r2SCAN gives ordered Hg0.6Zn0.4S (space group Cm) a calculated electronic band gap of 0.6 eV.

HSE06 gives SnTa2O6 (space group C2/c) a calculated electronic band gap of 3.0 eV.

B3LYP+SOC predicts that C2H3N (space group P21/c) (at a pressure of 1.5 GPa) has a calculated electronic band gap of 8.3 eV.

GW (G0W0 from HSE06) gives wolframite-type O4ScTa (+1.2% [010] uniaxial strain) a calculated electronic band gap of 6.5 eV.

HSE06 predicts that Cl4GeLi2 (space group I4/mmm) has a calculated electronic band gap of 2.0 eV.

HSE06 gives AuGaS2 (space group P42/m) (fixed AuAlS2 cell) a calculated electronic band gap of 4.0 eV.

rVV10 gives NbO2 (space group Fmm2) a calculated electronic band gap of 0.0 eV. In the lab, NbO2 (I41/a) shows a band gap of 0.88 eV.

GW (G0W0 from r²SCAN) gives BaO3Sn (space group R-3) (at a pressure of 10 GPa) a calculated electronic band gap of 5.1 eV. In experiments on BaO3Sn (perovskite, Pm-3m) at ambient pressure, the band gap is 3.1 eV.

mBJ predicts that BaZrO3 (space group I4/mcm) has a calculated electronic band gap of 4.1 eV. Experimentally, BaZrO3 (perovskite, Pm-3m) has a band gap of 5.0 eV (powder, optical spectroscopy).

r²SCAN+rVV10 predicts that B2Ga5N5P2 (space group R3m) (fixed Al5B2N5P2 cell) has a calculated electronic band gap of 0.0 eV.

DD-r²SCANH gives Au2BiK4P (space group Amm2) a calculated electronic band gap of 1.8 eV.

HSE06 gives MgPbSSe (space group R3m) (at a pressure of 6 GPa) a calculated electronic band gap of 0.2 eV.

HSE06 predicts that Al2La4O (space group I4/mmm) (shear strain of +1.2% between the [110] and [001] directions) has a calculated electronic band gap of 0.0 eV.

r2SCAN predicts that Cu11Ru (space group C2/m) has a calculated electronic band gap of 0.0 eV.

AM05 predicts that monoclinic AlNbO4 (+0.8% [010] uniaxial strain) has a calculated electronic band gap of 3.5 eV.

HSE06 gives Cu2Li2O3 (space group I41/amd) a calculated electronic band gap of 0.0 eV.